DFT results

* ordered Mg₀.₃₇₅Cd₀.₁₂₅Zn₀.₅O (Pm, monoclinic), under biaxial strain of +1.2% in the (001) plane: r2SCAN E_strained − E_unstrained 1.871 meV atom⁻¹, avg. in-plane stress (+ = tension) 2.111 GPa
* V₂CO (R-3m, rhombohedral), under 1.5 GPa: PET-OMat-S (machine-learned potential) average volume per atom 9.9 A^3/atom
* Ag9Pd5 (P3m1): vdW-DF-C09 (remark: doubtful) average DOS within approximately ±0.4 eV of the Fermi level 0.603 states/eV per atom
* ordered Ga₀.₅Al₀.₅Sb (R3m, rhombohedral), uniaxial ε_[0001] = -2.25%, ε⊥ = 0: HSE06@PBE theoretical energy gap 0.72 eV
* barium stannate (Cmmm, orthorhombic), keeping the PbSnO₃ lattice: PBE (remark: doubtful) theoretical minimum direct band gap 1.081 eV; vs experiment: unstrained BaSnO3 (cubic perovskite, Pm-3m): smallest direct gap = 3.5 eV (approximate)
* ScYAl₂N₄ (P-42m, tetragonal): PET-OMAD-S+D3(BJ) (machine-learned potential) GH 44.89 GPa, Young's modulus (Voigt–Reuss–Hill average) 123.3 GPa, elastic constant C11 226.4 GPa, elastic constant C12 148.5 GPa, elastic constant C13 129.5 GPa, elastic constant C33 204.4 GPa
* MnB4 (Immm), spins alternating (001) planes: PBE maximum atom-resolved spin moment 0.611 μB
* ordered BaHg₀.₅Zn₀.₅O₂ (P4/mmm, tetragonal), under biaxial strain of +1% in the (001) plane: r2SCAN theoretical minimum direct band gap 1.524 eV
* TiIn₃N₄ (Pm-3m, cubic): PBE average DOS within approximately ±0.2 eV of the Fermi level 0.417 states/eV per atom
* 1T-vanadium disulfide (P-3m1, trigonal): LDA magnetic moment per atom 0.00 μB/atom
* NbWAl10 (P312), +2% biaxial strain in the (0001) plane: MACE-MPA-0 (machine-learned potential) E_strained − E_unstrained 9.879 meV atom⁻¹, avg. in-plane stress (+ = tension) 4.878 GPa
* TiZr₂SiO₈ (Cmm2, orthorhombic): MACE-MPA-0 (machine-learned potential) formation energy -3.14 eV/atom
* YSiGeNbO8 (I-4m2): HSE06+D3(BJ) theoretical minimum direct band gap 4.877 eV
* ordered AlAs₀.₅Sb₀.₅ (P3m1, trigonal): PBE min. optical phonon freq. at Γ (imag. as negative) 55.84 cm^-1
* RuAg (Cmmm), at 9 GPa: AM05 magnetic moment per atom 0.00 μB/atom
* NbS2 (P-3m1), +1% biaxial strain in the (0001) plane: optB88-vdW (remark: without LO-TO splitting) highest optical phonon frequency at Γ 374 cm^-1; vs experiment: unstrained NbS2 (3-layer polytype, R3m): highest zone-centre phonon = 450 cm⁻¹ (Raman spectroscopy)